Fe$_{5}$NiPdPt (Amm2, orthorhombic), biaxial ε$_{∥}$ = -0.5%, (001) plane by PBEsol → cell volume per atom 12.2 Å^3/atom
AuCaGa$_{6}$ (P4/mmm, tetragonal), biaxial ε$_{∥}$ = +1.5%, (001) plane by MACE-MPA-0 (machine-learned potential) → cell volume per atom 20.8 Å^3/atom
CoPtSi (P4/nmm, tetragonal), -1.5% strain applied along the [001] axis by PBEsol → cell volume per atom 12.4 Å^3/atom
AlCuSe$_{4}$Sn (Imma, orthorhombic) by PBEsol → cell volume per atom 22.0 Å^3/atom
Pt$_{7}$Ru$_{2}$ (P$\bar{3}$1m, trigonal) by PBEsol → cell volume per atom 14.6 Å^3/atom
InLa$_{2}$Ni$_{2}$ (P4/mbm, tetragonal) by r2SCAN → cell volume per atom 22.5 Å^3/atom
CMo$_{3}$NRu (Imm2, orthorhombic), -1% strain applied along the [100] axis by r2SCAN → cell volume per atom 12.0 Å^3/atom
delta-TiU$_{2}$ by HSE06 → cell volume per atom 17.9 Å^3/atom
C4H16B5NO11 (P1), +1.5% biaxial strain in the (001) plane by rVV10 (remark: doubtful: the cell isn't fully relaxed) → cell volume per atom 9.5 Å^3/atom; vs expt.: unstrained C4H16B5NO11 (P1): volume 9.50 Å³/atom (120 K, diffraction)
Ge$_{4}$Ni$_{2}$VZr (P4mm, tetragonal) by r2SCAN → cell volume per atom 14.9 Å^3/atom
AgCoF$_{4}$ (Cmmm, orthorhombic) by PBEsol → cell volume per atom 13.3 Å^3/atom
CdH$_{6}$Pb$_{2}$ (I4/mmm, tetragonal) by SCAN+rVV10 → cell volume per atom 12.5 Å^3/atom
CSe2 (P42/mnm), at 3 GPa by optB88-vdW → cell volume per atom 24.0 Å^3/atom
C$_{16}$H$_{20}$Te$_{2}$ (P$\bar{1}$, triclinic) by rVV10 → cell volume per atom 10.2 Å^3/atom
CdMoZr$_{2}$ (P4/mmm, tetragonal) by PBEsol → cell volume per atom 19.6 Å^3/atom
Rb2KAg3Sb2 (R-3m), +2% biaxial strain in the (10-10) plane by PET-OMat-S (machine-learned potential) → cell volume per atom 35.3 Å^3/atom